crystal	space group	theory	average volume per atom [Å3/atom]	experimental value
Ca4Cu3Zn2P5	P63/mmc	r2SCAN+rVV10	18.3	volume 18.72 Å³/atom (diffraction)